formula & space group & case & method & remark & result & measured \\
\hline
Mn1 O7 Sr1 V2 & P2₁ & - & PBE+U & - & lattice constant a 5.327 Å; lattice constant b 10.93 Å; lattice constant c 5.534 Å; β of the conventional cell 92.50 ° & - \\
B1 C3 V6 & P-3m1 & - & PBE & - & net moment 0.00 μB per atom & - \\
diamond cubic Si & Fd-3m & - & PET-OMAD-S (machine-learned potential) & - & shear modulus (Hill average) 50.73 GPa; Young's modulus (Hill average) 127.6 GPa; energy relative to the C2/m structure -74.08 meV/atom; Poisson's ratio (Hill average) 0.258; Vickers hardness (empirical estimate) 7.661 GPa; longitudinal speed of sound in a polycrystal 8.177 km/s & shear modulus 66.5 GPa, Young's modulus 179 GPa, Poisson's ratio 0.22 (298 K), Vickers hardness 12 GPa, longitudinal speed of sound 9.04 km/s \\
CuSn4 & Ccce & -1% uniaxial strain along [010] & PBEsol & - & lattice constant a 6.303 Å; lattice constant b 11.70 Å; lattice constant c 6.298 Å; density 7.698 g/cm³; mean distance to the nearest neighbour 2.751 Å; shortest distance from Sn to its first shell of neighbours 2.751 Å & - \\
wurtzite indium monoantimonide & P6₃mc & - & LDA & doubtful & shear modulus (Hill average) 20.66 GPa; Young's modulus (Hill average) 54.05 GPa; elastic constant C11 76.70 GPa; elastic constant C12 37.72 GPa; elastic constant C13 25.45 GPa; elastic constant C33 92.59 GPa & InSb (zincblende, F-43m): shear modulus 24.2 GPa (isotropic polycrystal average), Young's modulus 61.9 GPa (isotropic polycrystal average) \\
Cu1 Mo2 & Fm-3m & - & PBE & - & density of states within about 0.2 eV of the Fermi level 0.904 states/eV per atom; mean Fermi velocity 4.588 10⁵ m/s & - \\
Al1 In1 O3 & P6₃/mmc & - & r2SCAN & - & mean electron mass 0.29 electron masses & - \\
zinc-blende barium monosulfide & - & - & PBEsol & - & energy relative to the rocksalt structure 280.4 meV/atom & - \\